First-principles data

Cu2SnS3 (Cm, #8) / DFT-PBEsol (remark: doubtful: it relaxed to a cell whose proportions differ from the given one's by over 8%) / volume 19.6 Å³ per atom [measured: Cu2SnS3 (Cc): volume = 20.11 Å³/atom (diffraction)]